First-principles data

Within MS1, Au2Pt [No. 71] is found to have a cell volume per atom of 16.1 Å^3/atom.
Within PET-OMat-S+D3(BJ) (machine-learned potential), RbK5P2 [P3m1] (+1.5% biaxial strain in the (0001) plane, other dimensions held) is found to have a ΔE vs. the undeformed cell of 1.916 meV/atom and an average in-plane stress (tensile positive) of 0.567 GPa.
When KS2Y (R-3m) is measured, the volume is 25.54 Å³/atom (293 K, diffraction). KS2Y [No. 160] was studied in BLYP, where its cell volume per atom equals 27.6 Å^3/atom.
Within optB88-vdW, Ti2Cu3Ag [P-6m2] is found to have an enthalpy of formation of -0.04 eV per atom.
Within r²SCAN, B3 aluminium antimonide ((001) biaxial strain, ε = -1.2%) is found to have a ΔE vs. the undeformed cell of 2.399 meV/atom and an average in-plane stress (tensile positive) of -1.102 GPa.
AgCuSc2Se4 [No. 8] (under 6 GPa pressure) was studied in SevenNet-l3i5+D3(BJ) (machine-learned potential), where its cell volume per atom equals 19.6 Å^3/atom.
LaAlS2 [Pmn21] was studied in PBEsol (remark: doubtful), where its average electron effective mass equals 0.95 m_0.
bismuth orthoarsenate (BiAsO4) [No. 88] ((110) biaxial strain, ε = -1%) was studied in PBEsol, where its static relative permittivity equals 28.0.